Relaxed structures from a DFT study of interstitial Mn in ZnSe (F-43m)

They can include metastable forms and reference structures, such as a clean host or a free molecule. Learned potentials proposed many of the starting structures, and made any amorphous part.

A periodic cell (MnSe64Zn64, charge +1, atomic moments summing to 3.8 μB), relaxed in r2SCAN:
129
Lattice="-11.333 0 11.333 0 11.333 11.333 -11.333 11.333 0" pbc="T T T"
Zn -5.666 2.852 2.833
Zn -8.498 5.695 2.842
Se -4.261 4.288 4.237
Se -9.925 9.917 4.235
Se -12.79 12.827 4.179
Se -7.087 7.118 4.254
Zn -11.39 11.384 5.495
Zn -2.848 2.883 5.647
Zn -8.503 2.841 5.669
Zn -5.675 5.696 5.664
Zn -8.51 8.52 5.676
Se -12.966 10.055 6.864
Se -15.651 12.828 7.04
Se -7.092 4.273 7.073
Se -9.904 7.056 7.07
Se -4.244 7.085 7.087
Se -7.068 9.916 7.092
Se -9.934 12.693 7.102
Se -12.75 15.593 7.081
Zn -14.335 11.386 8.44
Zn -8.503 0.005 8.496
Zn -5.71 2.873 8.505
Zn -8.503 5.652 8.505
Zn -2.831 5.682 8.506
Zn -11.332 8.373 8.501
Zn -5.645 8.5 8.509
Mn -11.333 10.809 8.498
Zn -11.332 14.222 8.499
Zn -8.33 11.383 8.556
Se -9.916 4.244 9.915
Se -12.761 7.055 9.928
Se -7.058 7.055 9.909
Se -15.595 9.917 9.905
Se -4.245 9.921 9.921
Se -12.728 12.694 9.896
Se -18.421 12.756 9.913
Se -15.572 15.571 9.911
Se -9.914 15.593 9.917
Se -12.748 18.425 9.916
Se -7.014 12.825 9.958
Se -9.7 10.05 10.131
Zn -11.334 0.005 11.328
Zn -14.162 2.84 11.329
Zn -8.5 2.834 11.331
Zn -16.99 5.695 11.333
Zn -11.327 5.651 11.329
Zn -14.155 8.52 11.321
Zn -2.834 8.502 11.335
Zn -17.018 11.337 11.327
Zn -5.645 11.335 11.346
Zn -8.481 14.216 11.349
Zn -16.981 16.98 11.346
Zn -11.339 17.015 11.331
Zn -8.393 8.374 11.439
Zn -14.2 14.174 11.366
Zn -11.274 11.383 11.502
Se -12.758 4.271 12.74
Se -15.577 7.118 12.743
Se -18.423 9.918 12.74
Se -21.251 12.755 12.742
Se -4.248 12.768 12.749
Se -12.745 15.571 12.739
Se -15.582 18.413 12.75
Se -9.919 18.418 12.745
Se -12.754 21.254 12.746
Se -9.922 7.054 12.773
Se -12.74 9.916 12.764
Se -7.064 9.921 12.768
Se -15.584 12.729 12.751
Se -9.873 12.825 12.817
Se -18.413 15.572 12.752
Se -7.069 15.621 12.762
Zn -11.324 2.873 14.121
Zn -19.836 11.337 14.145
Zn -2.845 11.335 14.146
Zn -14.179 16.979 14.148
Zn -11.342 19.833 14.144
Zn -14.167 5.696 14.156
Zn -16.999 8.522 14.165
Zn -11.322 8.5 14.186
Zn -14.162 11.337 14.185
Zn -8.486 11.335 14.187
Zn -16.999 14.16 14.165
Zn -11.339 14.205 14.209
Zn -19.818 16.98 14.184
Zn -16.999 19.825 14.167
Se -12.744 7.085 15.587
Se -15.574 9.918 15.59
Se -9.91 9.921 15.586
Se -18.413 12.729 15.58
Se -12.746 12.755 15.589
Se -7.083 12.768 15.584
Se -21.252 15.571 15.593
Se -15.585 15.57 15.58
Se -9.908 15.605 15.592
Se -18.415 18.413 15.584
Se -12.741 18.388 15.558
Se -15.599 21.254 15.565
Zn -14.271 19.707 16.894
Zn -11.325 5.682 17
Zn -14.158 8.505 17.006
Zn -8.497 8.502 16.997
Zn -16.979 11.337 17.003
Zn -11.33 11.338 17.003
Zn -5.685 11.335 16.986
Zn -19.798 14.174 16.964
Zn -14.165 14.165 17
Zn -17.017 16.978 16.986
Zn -11.339 16.984 17.003
Se -12.747 9.923 18.417
Se -15.576 12.755 18.419
Se -9.914 12.752 18.414
Se -18.425 15.57 18.42
Se -12.748 15.575 18.416
Se -21.248 18.425 18.417
Se -15.606 18.387 18.423
Se -18.418 21.254 18.41
Zn -11.332 8.513 19.832
Zn -14.161 11.338 19.834
Zn -16.955 14.205 19.826
Zn -11.332 14.162 19.832
Zn -19.833 17.015 19.825
Zn -14.162 16.983 19.826
Zn -17.018 19.834 19.821
Se -18.419 18.418 21.244
Se -21.249 21.257 21.248
Se -12.75 12.752 21.251
Se -15.572 15.605 21.258
Zn -19.838 19.838 22.658

A periodic cell (MnSe64Zn64, atomic moments summing to 3 μB), relaxed in r2SCAN with forces of up to 0.13 eV/Å left:
129
Lattice="-11.333 0 11.333 0 11.333 11.333 -11.333 11.333 0" pbc="T T T"
Zn -5.657 5.671 0.013
Zn -11.329 11.331 0.006
Zn -5.656 2.833 2.848
Zn -8.489 5.67 2.844
Zn -2.832 5.662 2.845
Zn -11.326 8.504 2.827
Zn -5.663 8.499 2.839
Zn -14.159 11.333 2.844
Se -9.884 9.905 4.228
Se -12.745 12.793 4.212
Se -4.24 4.244 4.266
Se -7.074 7.084 4.262
Zn -11.292 11.359 5.57
Zn -8.482 2.818 5.671
Zn -5.66 5.663 5.671
Zn -8.502 8.497 5.679
Zn -16.962 11.337 5.697
Zn -5.671 11.334 5.669
Zn -14.166 14.145 5.686
Se -13.01 10.068 6.739
Se -9.882 6.992 7.047
Se -7.067 4.233 7.084
Se -4.253 7.091 7.087
Se -7.092 9.924 7.09
Se -15.566 12.746 7.13
Se -9.94 12.774 7.104
Se -12.759 15.611 7.074
Zn -11.396 8.262 8.439
Mn -11.496 10.632 8.426
Zn -8.488 5.617 8.5
Zn -2.836 5.687 8.505
Zn -17.006 8.506 8.507
Zn -5.669 8.511 8.499
Zn -19.824 11.33 8.505
Zn -2.835 11.331 8.502
Zn -8.449 11.379 8.511
Zn -16.993 14.159 8.498
Zn -11.323 14.276 8.509
Zn -14.156 11.288 8.583
Se -9.914 4.226 9.919
Se -12.794 6.99 9.949
Se -7.088 7.072 9.901
Se -4.253 9.914 9.921
Se -18.411 12.747 9.921
Se -12.702 12.81 9.931
Se -7.056 12.787 9.93
Se -15.588 15.593 9.912
Se -9.887 15.622 9.939
Se -12.747 18.423 9.924
Se -15.605 9.897 9.951
Se -9.799 10.058 10.071
Zn -11.335 5.623 11.337
Zn -5.67 5.666 11.332
Zn -19.826 8.503 11.338
Zn -14.155 8.496 11.332
Zn -2.835 8.503 11.339
Zn -17.009 11.332 11.345
Zn -5.665 11.338 11.334
Zn -19.827 14.155 11.335
Zn -8.486 14.188 11.348
Zn -2.836 14.155 11.339
Zn -11.329 17.019 11.345
Zn -8.47 8.43 11.372
Zn -11.327 11.401 11.437
Zn -14.185 14.208 11.352
Se -7.097 9.918 12.736
Se -15.581 12.753 12.748
Se -18.419 15.581 12.748
Se -15.591 18.413 12.745
Se -12.76 4.244 12.751
Se -15.574 7.083 12.764
Se -9.939 7.068 12.751
Se -18.41 9.913 12.755
Se -12.755 9.925 12.756
Se -21.244 12.749 12.75
Se -4.251 12.742 12.758
Se -9.888 12.799 12.805
Se -12.738 15.585 12.754
Se -7.066 15.589 12.769
Se -9.903 18.417 12.759
Se -12.747 21.246 12.756
Zn -11.33 2.852 14.144
Zn -5.695 8.5 14.139
Zn -14.177 16.981 14.147
Zn -8.502 5.665 14.164
Zn -11.337 8.512 14.169
Zn -19.818 11.334 14.154
Zn -14.173 11.336 14.174
Zn -8.486 11.335 14.182
Zn -17.003 14.167 14.166
Zn -11.335 14.182 14.193
Se -15.62 21.239 15.544
Se -12.75 7.092 15.583
Se -15.587 9.921 15.588
Se -9.913 9.915 15.583
Se -12.75 12.746 15.586
Se -7.058 12.736 15.598
Se -18.422 12.752 15.588
Se -21.258 15.594 15.578
Se -15.586 15.577 15.582
Se -9.894 15.567 15.587
Se -18.422 18.415 15.575
Se -12.73 18.369 15.552
Zn -14.279 19.685 16.87
Zn -11.331 5.689 16.997
Zn -14.168 8.507 17.002
Zn -8.493 8.506 17
Zn -11.33 11.332 17.001
Zn -19.827 14.196 16.983
Zn -14.175 14.154 16.995
Zn -11.332 16.945 16.988
Zn -17.02 16.985 16.99
Se -12.748 9.916 18.419
Se -15.586 12.745 18.419
Se -9.909 12.74 18.418
Se -18.422 15.584 18.421
Se -12.753 15.555 18.415
Se -21.243 18.425 18.418
Se -15.606 18.381 18.429
Se -18.407 21.248 18.418
Zn -11.33 8.506 19.837
Zn -11.332 14.148 19.834
Zn -16.991 14.176 19.829
Zn -14.185 16.946 19.832
Zn -19.818 17.024 19.836
Se -12.75 12.74 21.255
Se -15.593 15.566 21.263
Se -18.405 18.418 21.262
Se -21.244 21.248 21.255

A periodic cell (MnSe64Zn64, charge +2, atomic moments summing to 4.5 μB), relaxed in r2SCAN:
129
Lattice="-11.333 0 11.333 0 11.333 11.333 -11.333 11.333 0" pbc="T T T"
Zn -2.834 2.836 0.012
Zn -0.12 0.124 0.12
Zn -5.552 5.555 0.114
Zn -8.503 8.505 0.159
Zn -2.833 0.015 2.833
Zn -5.654 2.837 2.832
Zn -0.012 2.836 2.834
Zn -2.833 5.656 2.833
Zn -8.494 5.667 2.864
Zn -11.334 8.508 2.864
Zn -5.664 8.496 2.865
Zn -8.504 11.336 2.865
Se -4.253 4.253 4.255
Se -7.084 7.084 4.258
Se -9.915 9.915 4.258
Se -12.745 12.745 4.254
Zn -5.546 0.125 5.546
Zn -0.116 5.553 5.551
Zn -2.832 2.836 5.654
Zn -8.495 2.869 5.664
Zn -11.329 5.676 5.67
Zn -5.668 5.671 5.668
Zn -14.136 8.508 5.665
Zn -8.5 8.502 5.678
Zn -2.865 8.497 5.664
Zn -11.331 11.333 5.669
Zn -5.672 11.332 5.672
Zn -8.505 14.138 5.666
Se -7.084 4.258 7.085
Se -9.917 7.083 7.083
Se -4.257 7.084 7.085
Se -12.742 9.915 7.085
Se -7.083 9.916 7.083
Se -9.915 12.742 7.085
Se -15.572 12.76 7.103
Se -12.758 15.573 7.102
Zn -8.5 0.167 8.499
Zn -11.335 2.869 8.504
Zn -5.664 2.869 8.495
Zn -14.136 5.667 8.505
Zn -8.5 5.682 8.499
Zn -2.864 5.667 8.495
Zn -16.841 8.506 8.497
Zn -11.322 8.502 8.5
Zn -5.678 8.502 8.5
Zn -0.159 8.505 8.502
Zn -14.135 11.336 8.495
Zn -8.5 11.324 8.5
Zn -2.865 11.337 8.504
Zn -11.334 14.138 8.495
Zn -5.665 14.138 8.505
Zn -8.5 16.847 8.499
Se -9.915 4.258 9.915
Se -12.742 7.084 9.916
Se -7.082 7.083 9.917
Se -15.56 9.935 9.938
Se -9.916 9.916 9.916
Se -4.257 9.915 9.915
Se -7.084 12.742 9.915
Se -18.395 12.774 9.937
Se -12.749 12.75 9.921
Se -15.581 15.584 9.922
Se -9.934 15.561 9.935
Se -12.771 18.397 9.935
Zn -8.505 2.869 11.335
Zn -11.331 5.671 11.331
Zn -5.67 5.675 11.329
Zn -14.135 8.497 11.335
Zn -8.5 8.502 11.321
Zn -2.864 8.508 11.334
Zn -16.986 11.349 11.347
Zn -11.328 11.332 11.327
Zn -5.669 11.333 11.331
Zn -8.495 14.138 11.334
Zn -14.166 14.169 11.333
Zn -11.345 16.989 11.346
Se -12.745 4.253 12.746
Se -9.915 7.084 12.742
Se -12.749 9.922 12.749
Se -7.084 9.915 12.742
Se -4.253 12.745 12.746
Se -9.921 12.751 12.75
Se -15.573 7.101 12.76
Se -18.395 9.935 12.774
Se -21.229 12.76 12.761
Se -15.578 12.754 12.754
Se -18.41 15.583 12.751
Se -12.753 15.58 12.754
Se -7.101 15.573 12.759
Se -15.581 18.413 12.751
Se -9.934 18.397 12.773
Se -12.759 21.231 12.759
Zn -8.505 5.667 14.135
Zn -11.335 8.497 14.134
Zn -5.665 8.508 14.135
Zn -8.495 11.337 14.134
Zn -14.166 11.336 14.166
Zn -17 14.169 14.167
Zn -11.333 14.169 14.165
Zn -14.166 17.003 14.166
Se -12.759 7.102 15.573
Se -15.583 9.922 15.583
Se -9.937 9.936 15.559
Se -18.412 12.75 15.583
Se -12.754 12.755 15.578
Se -7.103 12.76 15.572
Se -21.23 15.573 15.574
Se -15.579 15.58 15.579
Se -9.922 15.584 15.582
Se -18.398 18.397 15.56
Se -12.751 18.413 15.582
Se -15.573 21.231 15.574
Zn -8.497 8.505 16.84
Zn -11.347 11.35 16.985
Zn -14.167 14.169 16.999
Zn -16.988 16.99 16.987
Se -12.773 9.936 18.395
Se -15.583 12.75 18.412
Se -9.937 12.775 18.395
Se -18.398 15.561 18.399
Se -12.751 15.584 18.411
Se -21.275 18.39 18.39
Se -15.56 18.397 18.398
Se -18.391 21.275 18.392
Mn -19.832 19.834 19.833
Se -12.76 12.76 21.23
Se -15.573 15.573 21.231
Se -18.389 18.389 21.277
Se -21.273 21.275 21.274

A periodic cell (MnSe27Zn27, charge +1, atomic moments summing to 3.8 μB), relaxed in r2SCAN:
55
Lattice="-8.4998 0 8.4998 0 8.4998 8.4998 -8.4998 8.4998 0" pbc="T T T"
Zn -5.722 5.672 0.06
Zn -2.808 0.025 2.815
Zn -0.029 2.814 2.845
Zn -5.702 8.497 2.846
Zn -5.701 2.85 2.858
Zn -8.489 5.673 2.851
Zn -2.875 5.661 2.861
Se -4.272 4.224 4.274
Se -7.093 7.067 4.275
Se -9.941 9.903 4.274
Zn -5.734 0.021 5.74
Zn -5.677 5.663 5.681
Zn -0.04 5.655 5.69
Zn -8.492 8.504 5.662
Zn -2.873 8.486 5.676
Zn -11.359 11.326 5.692
Zn -5.72 11.289 5.667
Mn -10.218 4.551 6.847
Se -7.117 4.232 7.106
Se -4.271 7.062 7.107
Se -12.769 9.895 7.11
Se -7.121 9.899 7.109
Se -9.947 12.732 7.104
Se -9.898 7.108 7.15
Zn -5.695 8.489 8.485
Zn -14.176 11.311 8.532
Zn -8.54 11.328 8.514
Zn -11.356 14.158 8.518
Zn -8.526 16.99 8.529
Zn -8.426 5.71 8.613
Zn -11.382 8.501 8.564
Zn -2.946 11.237 8.589
Se -9.958 4.234 9.904
Se -12.785 7.063 9.947
Se -15.612 9.903 9.931
Se -9.941 9.902 9.939
Se -12.763 12.728 9.941
Se -7.121 12.723 9.939
Se -9.935 15.555 9.94
Se -7.078 7.104 9.97
Se -4.319 9.87 9.965
Zn -5.728 5.596 11.323
Zn -8.563 8.487 11.357
Zn -11.375 11.291 11.353
Se -12.917 15.701 12.631
Se -7.091 9.87 12.742
Se -9.903 12.702 12.743
Se -9.949 7.061 12.774
Se -12.786 9.891 12.771
Se -15.625 12.724 12.772
Zn -11.604 14.379 13.975
Zn -8.444 11.246 14.132
Se -9.951 9.92 15.598
Se -12.836 12.696 15.646
Se -15.623 15.56 15.611

A periodic cell (MnSe27Zn27, charge +2, atomic moments summing to 4.6 μB), relaxed in r2SCAN:
55
Lattice="-8.4998 0 8.4998 0 8.4998 8.4998 -8.4998 8.4998 0" pbc="T T T"
Zn -2.875 2.876 0.038
Zn -5.657 5.669 0.032
Zn -2.845 0.067 2.834
Zn -5.657 2.88 2.821
Zn -8.458 5.681 2.834
Zn -2.849 5.678 2.836
Zn -0.044 2.875 2.861
Zn -5.655 8.488 2.855
Se -4.259 4.256 4.251
Se -7.099 7.095 4.262
Se -9.926 9.921 4.264
Zn -2.831 2.876 5.644
Zn -5.652 5.694 5.636
Zn -0.044 5.666 5.644
Zn -2.87 8.482 5.644
Zn -11.35 5.68 5.719
Zn -8.507 8.522 5.681
Zn -5.691 11.342 5.683
Mn -7.09 1.434 7.075
Se -7.099 4.218 7.088
Se -9.927 7.092 7.086
Se -4.276 7.09 7.09
Se -12.799 9.916 7.089
Se -7.098 9.923 7.088
Se -9.923 12.748 7.088
Zn -2.843 5.682 8.447
Zn -8.551 5.691 8.533
Zn -11.333 8.484 8.533
Zn -5.694 8.521 8.495
Zn -8.505 11.34 8.494
Zn -14.048 11.483 8.642
Zn -8.65 16.893 8.638
Se -9.936 4.252 9.927
Se -12.762 7.086 9.927
Se -7.099 7.09 9.911
Se -15.594 9.92 9.89
Se -9.923 9.922 9.913
Se -4.277 9.92 9.919
Se -7.098 12.749 9.914
Se -12.695 12.821 9.987
Se -9.986 15.527 9.98
Zn -5.738 5.678 11.336
Zn -8.548 8.478 11.317
Zn -11.35 11.286 11.334
Se -9.999 12.819 12.681
Se -12.703 15.526 12.689
Se -9.938 7.083 12.753
Se -12.771 9.925 12.764
Se -7.105 9.918 12.785
Se -15.598 12.749 12.764
Zn -8.663 11.48 14.04
Zn -14.053 16.878 14.027
Se -9.904 9.92 15.586
Se -12.77 12.752 15.589
Se -15.598 15.625 15.589

A periodic cell (MnSe27Zn27, charge +2, atomic moments summing to 4.5 μB), relaxed in r2SCAN:
55
Lattice="-8.4998 0 8.4998 0 8.4998 8.4998 -8.4998 8.4998 0" pbc="T T T"
Zn -2.837 0.023 2.817
Zn -5.645 2.835 2.816
Zn -8.491 5.679 2.844
Zn -5.671 8.498 2.842
Se -4.269 4.268 4.239
Se -9.899 9.898 4.24
Se -7.083 7.087 4.252
Zn -2.836 2.836 5.521
Zn -8.518 2.834 5.69
Zn -11.334 5.65 5.689
Zn -5.676 5.682 5.658
Zn -8.493 8.498 5.663
Se -7.095 4.267 7.066
Se -9.899 7.067 7.072
Se -4.269 7.097 7.065
Se -12.769 9.892 7.065
Se -7.068 9.899 7.073
Se -9.902 12.763 7.073
Zn -8.517 0.023 8.499
Zn -11.333 2.842 8.503
Zn -5.812 2.835 8.497
Zn -8.518 5.649 8.504
Zn -14.146 5.651 8.501
Zn -2.832 5.82 8.501
Zn -11.332 8.356 8.502
Zn -5.646 8.523 8.505
Mn -11.332 11.328 8.503
Zn -8.353 11.336 8.506
Se -9.917 4.245 9.917
Se -12.762 7.067 9.936
Se -7.084 7.079 9.893
Se -15.594 9.898 9.935
Se -9.892 9.891 9.944
Se -4.244 9.921 9.915
Se -12.761 12.762 9.933
Se -7.067 12.765 9.94
Se -9.895 15.598 9.94
Zn -8.516 2.84 11.318
Zn -11.33 5.649 11.316
Zn -5.75 5.756 11.419
Zn -8.405 8.409 11.43
Zn -11.328 11.335 11.483
Se -9.943 7.079 12.751
Se -12.762 9.898 12.768
Se -7.081 9.946 12.753
Se -15.58 12.727 12.754
Se -9.895 12.766 12.769
Se -12.721 15.578 12.756
Zn -8.413 5.758 14.081
Zn -5.761 8.408 14.073
Zn -11.328 8.523 14.189
Zn -14.147 11.339 14.187
Se -9.919 9.921 15.593
Se -12.746 12.745 15.59
Se -15.578 15.578 15.614

A periodic cell (MnSe27Zn27, charge +2, net moment 5 μB), relaxed in HSE06:
55
Lattice="-8.4998 0 8.4998 0 8.4998 8.4998 -8.4998 8.4998 0" pbc="T T T"
Zn -0.108 0.111 0.107
Zn -2.742 2.744 0.095
Zn -5.673 5.674 0.15
Zn -2.728 0.113 2.728
Zn -0.097 2.742 2.74
Zn -5.666 2.855 2.853
Zn -8.483 5.672 2.855
Zn -2.855 5.664 2.856
Zn -5.671 8.48 2.858
Se -4.253 4.245 4.257
Se -7.078 7.069 4.26
Se -9.912 9.91 4.283
Zn -5.668 0.155 5.669
Zn -8.486 2.855 5.671
Zn -2.851 2.854 5.667
Zn -11.189 5.673 5.664
Zn -5.668 5.664 5.669
Zn -0.149 5.673 5.673
Zn -8.48 8.48 5.667
Zn -2.857 8.48 5.671
Zn -5.669 11.194 5.668
Se -7.081 4.245 7.084
Se -9.902 7.096 7.107
Se -4.255 7.07 7.082
Se -12.73 9.928 7.108
Se -7.099 9.895 7.102
Se -9.931 12.727 7.105
Zn -5.671 2.854 8.486
Zn -8.483 5.664 8.482
Zn -2.853 5.672 8.484
Zn -11.325 8.511 8.513
Zn -5.665 8.48 8.481
Zn -8.507 11.327 8.509
Se -9.918 4.272 9.92
Se -12.73 7.095 9.938
Se -7.105 7.096 9.903
Se -15.555 9.908 9.925
Se -9.918 9.916 9.919
Se -4.28 9.911 9.915
Se -12.733 12.727 9.905
Se -7.101 12.727 9.936
Se -9.916 15.552 9.92
Zn -5.665 5.673 11.188
Zn -8.513 8.513 11.323
Zn -11.329 11.327 11.329
Se -9.934 7.097 12.732
Se -12.734 9.894 12.738
Se -7.106 9.928 12.732
Se -15.61 12.718 12.728
Se -9.903 12.727 12.735
Se -12.726 15.603 12.728
Mn -14.167 14.169 14.169
Se -9.922 9.91 15.557
Se -12.725 12.718 15.614
Se -15.608 15.602 15.611

A periodic cell (MnSe27Zn27, charge +1, net moment 4 μB), relaxed in HSE06:
55
Lattice="-8.4998 0 8.4998 0 8.4998 8.4998 -8.4998 8.4998 0" pbc="T T T"
Zn -0.035 2.825 2.81
Zn -8.504 5.715 2.843
Se -4.306 4.319 4.196
Se -7.106 7.143 4.246
Se -9.945 9.91 4.231
Zn -2.895 2.887 5.501
Zn -5.702 5.719 5.645
Zn -11.361 5.675 5.703
Zn -8.53 8.535 5.674
Zn -2.845 8.505 5.678
Zn -5.671 11.32 5.68
Se -12.978 10.065 6.869
Se -7.157 4.323 7.038
Se -9.931 7.091 7.074
Se -4.267 7.081 7.081
Se -7.092 9.91 7.096
Se -9.952 12.693 7.097
Zn -5.848 2.894 8.449
Zn -14.149 5.675 8.489
Zn -8.558 5.679 8.5
Zn -2.852 5.712 8.498
Zn -11.355 8.413 8.495
Zn -5.672 8.504 8.505
Zn -0.031 8.503 8.487
Mn -11.355 10.855 8.494
Zn -2.854 11.328 8.497
Zn -8.362 11.39 8.542
Se -9.941 4.24 9.908
Se -7.082 7.046 9.901
Se -12.775 7.091 9.916
Se -15.614 9.912 9.9
Se -4.27 9.914 9.917
Se -12.752 12.692 9.897
Se -9.933 15.584 9.914
Se -7.046 12.817 9.951
Se -9.733 10.053 10.117
Zn -11.349 5.677 11.291
Zn -14.177 8.534 11.318
Zn -2.861 8.502 11.317
Zn -5.681 11.328 11.329
Zn -5.719 5.652 11.358
Zn -8.442 8.383 11.408
Zn -11.306 11.39 11.489
Se -15.601 12.699 12.748
Se -12.758 15.54 12.725
Se -9.949 7.045 12.768
Se -12.755 9.911 12.756
Se -7.098 9.908 12.751
Se -9.897 12.821 12.804
Zn -8.492 5.65 14.13
Zn -5.761 8.377 14.09
Zn -8.523 11.327 14.166
Se -9.932 9.914 15.58
Se -12.766 12.736 15.585
Se -15.625 15.539 15.591

A periodic cell (MnSe27Zn27, net moment 3 μB), relaxed in HSE06:
55
Lattice="-8.4998 0 8.4998 0 8.4998 8.4998 -8.4998 8.4998 0" pbc="T T T"
Zn -2.844 5.628 2.822
Zn -11.324 8.498 2.845
Zn -5.647 8.476 2.846
Zn -8.502 11.315 2.837
Zn -5.653 2.817 2.856
Zn -8.472 5.671 2.867
Se -4.239 4.247 4.247
Se -9.874 9.879 4.246
Se -7.05 7.065 4.29
Zn -2.768 2.83 5.596
Zn -8.45 2.82 5.709
Zn -5.655 5.625 5.702
Zn -8.494 8.472 5.688
Zn -5.68 11.316 5.672
Se -13.032 10.08 6.736
Se -7.035 4.203 7.144
Se -9.88 6.989 7.064
Se -4.255 7.1 7.08
Se -7.092 9.904 7.093
Se -9.934 12.769 7.111
Zn -11.409 8.273 8.418
Mn -11.503 10.646 8.404
Zn -8.486 5.605 8.494
Zn -2.818 5.765 8.515
Zn -16.987 8.502 8.511
Zn -5.67 8.508 8.508
Zn -2.827 11.313 8.509
Zn -8.456 11.364 8.506
Zn -5.671 14.109 8.504
Zn -14.146 11.264 8.616
Se -9.912 4.221 9.924
Se -12.788 6.997 9.937
Se -7.095 7.059 9.901
Se -4.242 9.894 9.931
Se -7.067 12.742 9.949
Se -12.69 12.798 9.933
Se -15.595 9.873 9.971
Se -9.821 10.044 10.046
Se -9.876 15.591 9.953
Zn -5.691 5.669 11.332
Zn -8.497 8.433 11.345
Zn -11.328 11.383 11.43
Se -9.942 7.056 12.743
Se -7.11 9.882 12.724
Se -12.725 15.52 12.734
Se -12.755 9.909 12.763
Se -15.588 12.736 12.752
Se -9.864 12.746 12.801
Zn -8.51 5.667 14.148
Zn -5.762 8.342 14.06
Zn -11.328 8.511 14.168
Zn -11.326 14.115 14.177
Se -9.903 9.898 15.594
Se -12.751 12.708 15.586
Se -15.599 15.529 15.602

A periodic cell (MnSe27Zn27, charge +3, net moment 2 μB), relaxed in HSE06:
55
Lattice="-8.4998 0 8.4998 0 8.4998 8.4998 -8.4998 8.4998 0" pbc="T T T"
Zn -0.119 0.133 0.125
Zn -2.763 2.772 0.077
Zn -5.678 5.677 0.148
Zn -2.712 0.134 2.717
Zn -0.083 2.769 2.753
Zn -5.666 2.855 2.856
Zn -8.477 5.67 2.86
Zn -2.859 5.665 2.855
Zn -5.671 8.478 2.86
Se -4.254 4.24 4.259
Se -7.077 7.065 4.263
Se -9.902 9.915 4.286
Zn -5.668 0.158 5.667
Zn -8.484 2.854 5.669
Zn -2.856 2.854 5.669
Zn -11.191 5.677 5.66
Zn -5.667 5.663 5.671
Zn -0.161 5.675 5.678
Zn -8.478 8.479 5.669
Zn -2.858 8.482 5.672
Zn -5.666 11.185 5.672
Se -7.083 4.239 7.081
Se -9.902 7.089 7.103
Se -4.254 7.064 7.08
Se -12.731 9.918 7.109
Se -7.101 9.888 7.106
Se -9.933 12.719 7.106
Zn -5.671 2.855 8.481
Zn -8.482 5.664 8.478
Zn -2.857 5.669 8.482
Zn -11.322 8.508 8.513
Zn -5.663 8.48 8.479
Zn -8.506 11.327 8.51
Se -9.919 4.271 9.919
Se -12.733 7.091 9.934
Se -7.106 7.094 9.898
Se -15.551 9.914 9.934
Se -9.917 9.908 9.919
Se -4.28 9.912 9.911
Se -12.731 12.716 9.905
Se -7.101 12.72 9.934
Se -9.915 15.542 9.922
Zn -5.66 5.676 11.174
Zn -8.513 8.508 11.325
Zn -11.326 11.326 11.331
Se -9.939 7.092 12.733
Se -12.734 9.889 12.734
Se -7.107 9.92 12.729
Se -9.903 12.723 12.736
Se -12.737 15.582 12.73
Se -15.572 12.737 12.764
Mn -14.166 14.197 14.171
Se -9.926 9.912 15.558
Se -12.746 12.724 15.592
Se -15.605 15.583 15.601

A periodic cell (MnSe27Zn27, charge -1, net moment 2 μB), relaxed in HSE06:
55
Lattice="-8.4998 0 8.4998 0 8.4998 8.4998 -8.4998 8.4998 0" pbc="T T T"
Zn -2.801 2.793 0.027
Zn -5.708 5.708 0.107
Zn -2.781 0.021 2.791
Zn -5.656 2.827 2.829
Zn -0.024 2.787 2.803
Zn -8.475 5.663 2.831
Zn -5.653 8.493 2.841
Se -4.244 4.244 4.249
Se -7.077 7.081 4.253
Se -9.909 9.897 4.257
Zn -8.488 2.844 5.649
Zn -5.639 11.254 5.64
Zn -5.678 0.085 5.679
Zn -5.665 5.668 5.668
Zn -0.098 5.703 5.704
Zn -8.502 8.485 5.681
Zn -11.328 11.328 5.661
Se -7.084 4.245 7.085
Se -9.921 7.046 7.055
Se -4.246 7.083 7.081
Se -12.731 9.922 7.102
Se -7.073 9.889 7.079
Se -9.931 12.726 7.103
Zn -8.494 0.017 8.493
Zn -5.65 2.844 8.487
Zn -8.498 5.684 8.501
Zn -2.829 5.662 8.479
Zn -11.311 8.48 8.478
Zn -5.677 8.485 8.507
Zn -8.488 11.319 8.488
Se -9.904 4.237 9.911
Se -7.052 7.046 9.927
Se -12.731 7.106 9.937
Se -15.563 9.91 9.911
Se -9.899 9.892 9.902
Se -4.246 9.895 9.914
Se -12.695 12.713 9.851
Se -7.101 12.723 9.936
Se -9.894 15.568 9.898
Zn -11.323 5.663 11.325
Zn -8.478 8.48 11.312
Zn -11.327 11.334 11.328
Zn -14.095 14.099 11.3
Se -9.932 7.104 12.736
Se -12.715 9.86 12.714
Se -7.099 9.922 12.733
Se -9.847 12.715 12.694
Se -15.818 12.799 12.746
Se -12.758 15.767 12.749
Mn -13.718 13.63 13.737
Zn -11.292 14.103 14.094
Zn -11.339 8.495 14.153
Se -9.91 9.912 15.567
Se -15.576 15.583 15.58
Se -12.749 12.806 15.832
